Simulation summary

CrTaNb2N4 (R-3m, rhombohedral), on the lattice of TiTaNb2N4 / DFT-PBEsol (remark: doubtful) / density of states within about 0.2 eV of the Fermi energy: 0.461 states/eV per atom / largest atomic spin magnetic moment: 2.323 Bohr magnetons
CuNbO3 (R-3c) / DFT-PBE / computed smallest direct gap: 0.381 eV; vs experimental value: CuNbO3 (C2/m): smallest direct gap 2.09 eV (powder, diffuse reflectance)
Ca2SbF (R-3m, rhombohedral) / PET-MAD-S 1.6 (machine-learned potential) / elastic modulus C11: 27.66 GPa / elastic modulus C12: 61.74 GPa / elastic modulus C13: 16.74 GPa / elastic modulus C33: 59.81 GPa / elastic modulus C44: 19.99 GPa
NaLiO (F-43m, cubic) / SevenNet-0 (machine-learned potential) / ΔEf: -1.42 eV per atom